DFT results

- PtCoNi6 [P4/mmm]: PET-OMat-S (machine-learned potential) cell volume per atom 11.5 Å³ per atom
- CaPbHf2O6 [I-42m, #121]: DFT-PBE cell volume per atom 13.6 Å³ per atom
- B1 zirconium carbide: DFT-PBEsol cell volume per atom 12.7 Å³ per atom [lab value: volume 12.98 Å³/atom (298 K, diffraction)]
- WAu7 [Im-3m, #229]: EAM (force field) cell volume per atom 17.3 Å³ per atom
- LuSc3Os8 [P3m1, #156]: DFT-PBEsol cell volume per atom 16.5 Å³ per atom
- V4Fe4Bi3As [P-43m]: SevenNet-l3i5 (machine-learned potential) cell volume per atom 16.6 Å³ per atom
- RuCoAl2 [Fm-3m]: DFT-PBEsol cell volume per atom 12.3 Å³ per atom
- Zn4TeS3 [P-43m, #215]: DFT-PBE cell volume per atom 22.4 Å³ per atom
- IrAl3 [P63/mmc]: DFT-PBE cell volume per atom 15.6 Å³ per atom
- Cd4HgTe3Se2 [Imm2, #44]: DFT-r2SCAN cell volume per atom 32.7 Å³ per atom
- Fe4Ni3PdB8 [Cm, #8]: DFT-r2SCAN cell volume per atom 8.0 Å³ per atom
- Sr3Zr2Nb2O12 [R-3m, #166]: SevenNet-l3i5 (machine-learned potential) cell volume per atom 14.6 Å³ per atom